* Cs2ZnBr4 (space group Pnma, orthorhombic), under uniaxial strain of +1.5% in the [010] direction: PET-MAD-S 1.6 (machine-learned potential) volume 38.6 Å³/atom; vs experiment: unstrained Cs2ZnBr4 (Pnma): volume 38.24 Å³/atom (diffraction)
* Cu2FCl (space group P4/mmm, tetragonal), under an applied pressure of 4 GPa: PET-OMAD-S (machine-learned potential) volume 12.8 Å³/atom
* rutile TiO2 (space group P42/mnm): DFT (PBEsol) static permittivity 443.5; vs experiment: static permittivity 114 (rutile, powder state)
* ordered Mg0.75Hg0.25 (space group Pm-3m, cubic): DFT (PBEsol) volume 20.6 Å³/atom; vs experiment: Mg0.75Hg0.25 (R32): volume 21.68 Å³/atom (diffraction)
* CoFe (space group Cmmm, orthorhombic), under an applied pressure of 2 GPa: DFT (PBE) net moment 2.19 μB/atom; vs experiment: CoFe (CsCl type (B2), Pm-3m) at ambient pressure: saturation moment per atom 2.35 μB (atomically ordered)
* NiAs2 (space group Pa-3, cubic), lattice parameters set to PtAs2 values: r2SCAN meta-GGA (remark: without LO-TO splitting) top optical phonon 230 cm-1
* Mo3Ni (space group Pm-3m, cubic): r2SCAN meta-GGA volume 14.3 Å³/atom
* Cs2AgGaCl6 (space group P4/mmm), at 2 GPa: DFT (PBEsol) lattice constant a 4.981 Å, lattice constant c 10.09 Å, density 4.350 g/cm³, mean distance to the nearest neighbour 2.625 Å, shortest distance from Ag to its first shell of neighbours 2.490 Å, longest distance from Ag to its first shell of neighbours 2.490 Å
* Zn7S5Se2 (space group I-4m2, tetragonal): DFT (PBEsol) volume 20.1 Å³/atom
* ordered AlP0.5As0.5 (space group P3m1, trigonal), +3.6% equibiaxial strain in (0001), other strain components zero: DFT (PBE) calculated smallest direct gap 1.395 eV
* Ni2AgIn (space group P-6m2, hexagonal), (0001) in-plane biaxial strain of +3%: DFT (PBEsol) density of states within about 0.4 eV of the Fermi level 0.733 states/eV per atom, energy relative to the unstrained cell 15.49 meV/atom, mean in-plane stress, positive in tension 5.090 GPa
* YScH6O6 (space group P-6, hexagonal): DFT (PBEsol) (remark: without LO-TO splitting) top optical phonon 3629 cm-1